{"formula": "Hf3Mo2CrN6 (hafnium molybdenum chromium nitride)", "sg": "P3m1", "case": "under uniaxial strain of -2% in the [11-20] direction", "xc": "SevenNet-l3i5 (machine-learned potential)", "remark": "not the ground state", "volume [Å³/atom]": 10.7}
{"formula": "GaAl5P2Sb4", "sg": "Cm", "case": "under uniaxial strain of +3% in the [010] direction", "xc": "PET-OMat-S (machine-learned potential)", "volume [Å³/atom]": 27.2}
{"formula": "MgSnSiO5", "sg": "Amm2", "case": "under uniaxial strain of +0.8% in the [001] direction", "xc": "PET-MAD-S 1.6 (machine-learned potential)", "volume [Å³/atom]": 11.2}
{"formula": "body-centered tetragonal tin", "sg": "I4/mmm", "xc": "LAK", "volume [Å³/atom]": 29.8, "experiment": "volume = 29.51 Å³/atom (diffraction)"}
{"formula": "L12 ScPt3", "xc": "DFT (LDA)", "volume [Å³/atom]": 15.1, "experiment": "volume = 15.45 Å³/atom (diffraction)"}
{"formula": "SrHfO3 (strontium hafnate)", "sg": "Amm2", "xc": "PET-OMAD-S (machine-learned potential)", "volume [Å³/atom]": 13.8}
{"formula": "Fe-Ru compound FeRu", "sg": "P4/mmm", "case": "under uniaxial strain of +0.5% in the [100] direction", "xc": "DFT (PBEsol)", "remark": "doubtful", "volume [Å³/atom]": 11.7}
{"formula": "ZrTiO4 (zirconium titanate)", "sg": "Cmmm", "case": "-1.6% (100) biaxial strain", "xc": "optB88-vdW", "volume [Å³/atom]": 11.5}
{"formula": "Ba2PbSnO6", "sg": "P4/mmm", "case": "-0.5% uniaxial strain along [110]", "xc": "DFT (r2SCAN)", "volume [Å³/atom]": 14.9}
{"formula": "Zn2SeS", "sg": "P-4m2", "xc": "r2SCAN+rVV10", "volume [Å³/atom]": 20.9}
{"formula": "B5N4P", "sg": "R3m", "case": "-3% biaxial strain in the (0001) plane", "xc": "DFT (PBE)", "volume [Å³/atom]": 6.7}
{"formula": "Cd3ZnS4 (cadmium zinc sulfide)", "sg": "P3m1", "case": "-2.4% (0001) biaxial strain", "xc": "PET-OMAD-S (machine-learned potential)", "volume [Å³/atom]": 22.7}
{"formula": "SnGeO4", "sg": "Pmn21", "xc": "MACE-MPA-0+D3(BJ) (machine-learned potential)", "volume [Å³/atom]": 11.0}
{"formula": "Ru3Cu2NiAl6", "sg": "Cmmm", "case": "-2.4% uniaxial strain along [010]", "xc": "DFT (PBEsol)", "volume [Å³/atom]": 12.7}
{"formula": "AuBiSe2 (gold bismuth selenide)", "sg": "P3m1", "xc": "DFT (PBEsol)", "volume [Å³/atom]": 28.7}
{"formula": "HfZr3O8", "sg": "Amm2", "case": "at 5 GPa", "xc": "DFT (PBE)", "volume [Å³/atom]": 11.1}
{"formula": "tetragonal strontium carbide", "xc": "DFT (PBE)", "volume [Å³/atom]": 19.3, "experiment": "volume = 19.09 Å³/atom (diffraction)"}
{"formula": "SnSi3O8", "sg": "Cmmm", "xc": "DFT (PBEsol)", "volume [Å³/atom]": 8.9}
{"formula": "MgZn2O3 (magnesium zinc oxide)", "sg": "P63mc", "xc": "SevenNet-0+D3(BJ) (machine-learned potential)", "volume [Å³/atom]": 12.1}
{"formula": "MgFeO3 (magnesium iron oxide)", "sg": "R-3", "case": "-1% (0001) biaxial strain", "xc": "SevenNet-l3i5 (machine-learned potential)", "volume [Å³/atom]": 10.3}
{"formula": "zinc-blende InP", "sg": "F-43m", "case": "-0.5% biaxial strain in the (001) plane", "xc": "MACE-MPA-0 (machine-learned potential)", "volume [Å³/atom]": 26.6, "experiment": "unstrained InP (F-43m): volume = 25.27 Å³/atom (diffraction)"}
{"formula": "Hf3Si3N8", "sg": "Imm2", "xc": "DFT (r2SCAN)", "volume [Å³/atom]": 11.1}
{"formula": "LiAsF6 (lithium hexafluoroarsenate)", "sg": "R-3", "case": "+0.8% (0001) biaxial strain", "xc": "DFT (r2SCAN)", "remark": "doubtful: two programs disagree under PBEsol", "volume [Å³/atom]": 11.4}
{"formula": "Al-Cu compound AlCu", "sg": "R-3m", "case": "-1% (0001) biaxial strain", "xc": "EAM (force field)", "volume [Å³/atom]": 12.8, "experiment": "unstrained AlCu (C2/m): volume = 14.03 Å³/atom (diffraction)"}